First-principles data

revPBE predicts that sodium chloride (ε_[001] = +1%, uniaxial) has a frequency of the lowest Γ-point optical mode (negative values denote imaginary frequencies) of 118.0 cm⁻¹.
PBE+D3(BJ) predicts that HfCl3 (space group P63/mcm) has a cell volume per atom of 25.6 A^3/atom.
PBE gives Mg<sub>3</sub>Se<sub>2</sub>Te (space group P6<sub>3</sub>mc) a direction-averaged hole mass m<sub>h</sub> (harmonic mean) of 0.512 m₀.
PBEsol gives AlB<sub>3</sub>N<sub>2</sub>P<sub>2</sub> (space group R3m) (under an applied pressure of 9 GPa) a direction-averaged hole mass m<sub>h</sub> (harmonic mean) of 0.394 m₀.
GFN1-xTB (tight binding) gives PtS2 (space group P-3m1) (-1% biaxial strain in the (0001) plane) (remark: without LO-TO splitting) a highest Γ-point phonon frequency of 249 cm⁻¹. As measured, PtS2 (P-3m1) has a highest zone-centre phonon of 343 cm⁻¹ (film, Raman).
PBEsol gives MgCoO2 (space group Cm) (remark: not the ground state) a highest spin moment of any atom of 2.561 μB.
r2SCAN+rVV10 predicts that Ca<sub>2</sub>SnPbO<sub>6</sub> (space group Fm-3m) has a conduction-band effective mass of 0.16 m₀.
r²SCAN gives BaAlBO<sub>3</sub>F<sub>2</sub> (space group P-62c) (uniaxially strained by +1.5% along [0001], zero transverse strain) (remark: doubtful) a direction-averaged hole mass m<sub>h</sub> (harmonic mean) of 4.720 m₀.